Calculated properties

In$_{2}$AlAs$_{2}$Sb (space group Cm, no. 8), (010) surface plane, slab thickness = 10.8 Å
functional: HSE06
calculated electronic band gap: 1.4 eV

ScTaO$_{4}$ (space group Cmmm, no. 65)
functional: WC
calculated electronic band gap: 2.5 eV

Nb$_{2}$Ru$_{6}$B (space group Fm$\bar{3}$m, no. 225), (111) surface plane, slab thickness = 18.2 Å
functional: PBEsol
calculated electronic band gap: 0.0 eV

TiRuO$_{3}$ (space group P2$_{1}$/m, no. 11), (010) surface plane, slab thickness = 11.0 Å
functional: HSE06
calculated electronic band gap: 1.7 eV

RuIr$_{4}$ (space group I4/m, no. 87), (110) surface plane, slab thickness = 8.5 Å
functional: HSE06
calculated electronic band gap: 0.0 eV

Sc6Au5Ga (space group Cmmm), (010) surface, 14.3 Å film
functional: HISS
calculated electronic band gap: 0.0 eV

MgSn2O3 (space group Pmmn), sheet, 1 layer
functional: HSE06+D3
calculated electronic band gap: 3.4 eV

Mg$_{5}$Zr$_{4}$, (101) film, film thickness ca. 8 Å, Miller indices {103} in the underlying tetragonal lattice, In substitution at the outermost Mg positions
functional: vdW-DF3-opt1
calculated electronic band gap: 0.0 eV

Pb2SnTeSe2 (space group Cm)
functional: WC
calculated electronic band gap: 0.3 eV

Nb$_{2}$Pt (space group I4/mcm, no. 140), (101) surface plane, slab thickness = 6.0 Å
functional: HISS
calculated electronic band gap: 0.0 eV
experimental value: bulk Nb2Pt (P42/mnm): band gap 0 eV (a metal, no gap)

CaIrSn$_{3}$ (space group I4mm, no. 107), (100) surface plane, slab thickness = 7.1 Å
functional: HSE06
calculated electronic band gap: 0.0 eV

LaAlGe$_{2}$, (001) film, thickness t ≈ 7 Å (ordered-cell indices), Sn substitution at the outermost Al sites
functional: PBEsol
calculated electronic band gap: 0.0 eV

Mg3Zn3S5Se (space group Cm), (010) surface, 5.9 Å film
functional: mTASK
calculated electronic band gap: 4.5 eV

CsBiSTe (space group R3m, no. 160), (11$\bar{2}$0) surface plane, slab thickness = 6.5 Å
functional: sX-LDA
calculated electronic band gap: 1.5 eV

BaCuSi (space group P2$_{1}$3, no. 198), (001) surface plane, slab thickness = 13.1 Å
functional: HISS
calculated electronic band gap: 0.0 eV

Mn2Cr3AlSe8 (space group R-3m)
functional: MS-PBEl
calculated electronic band gap: 0.7 eV

NbW2S4Te2 (space group Cm), sheet, 1 layer
functional: HSE06
calculated electronic band gap: 0.0 eV

Ba$_{3}$Mg$_{4}$La (space group P4/mmm, no. 123)
functional: optB88-vdW
calculated electronic band gap: 0.0 eV

Au$_{2}$CuGa$_{2}$ (space group Fmm2, no. 42)
functional: PBEsol
remark: doubtful: it relaxed to a cell whose proportions differ from the given one's by over 8%
calculated electronic band gap: 0.0 eV

SrYAgSe$_{3}$ (space group P2$_{1}$/m, no. 11), (010) surface plane, slab thickness = 8.2 Å
functional: HSE06
calculated electronic band gap: 2.6 eV

VNiGa (space group P63/mmc)
functional: HSEsol+SOC
calculated electronic band gap: 0.0 eV

CsGaSe$_{2}$ (space group C2/c, no. 15), (001) surface plane, slab thickness = 11.3 Å
functional: HSE06
calculated electronic band gap: 3.3 eV

WMoSeTe$_{3}$ (space group Pmn2$_{1}$, no. 31), sheet, number of layers: 1
functional: HSE06
calculated electronic band gap: 1.5 eV

InGa$_{2}$AlO$_{6}$ (space group C2/c, no. 15), (001) surface plane, slab thickness = 10.4 Å
functional: sX-LDA
calculated electronic band gap: 3.0 eV

VMo4Ir5 (space group P4/mmm)
functional: HISS
calculated electronic band gap: 0.0 eV

face-centered cubic Ru, (110) surface plane, slab thickness = 4.0 Å
functional: r2SCAN
calculated electronic band gap: 0.0 eV
experimental value: bulk Ru (P63/mmc): band gap 0 eV (a metal, no gap)

CeRuAsO (space group P4/nmm, no. 129), (100) surface plane, slab thickness = 8.1 Å
functional: r2SCAN+SOC
calculated electronic band gap: 0.0 eV

La$_{3}$ScZn$_{4}$ (space group P4/mmm, no. 123), (110) surface plane, slab thickness = 4.9 Å
functional: HSE06
calculated electronic band gap: 0.0 eV

RbInBr$_{2}$ (space group C2/c, no. 15)
functional: GW (G0W0@PBE)
calculated electronic band gap: 3.5 eV

P$_{2}$S$_{3}$ (space group Pmn2$_{1}$, no. 31), sheet, number of layers: 1
functional: LDA
calculated electronic band gap: 2.4 eV

ScInZnSe3 (space group P21/m)
functional: sX-LDA
calculated electronic band gap: 1.3 eV

Ta2AlO6 (space group P42/mnm), (100) surface, 4.6 Å film
functional: HSE06
calculated electronic band gap: 0.0 eV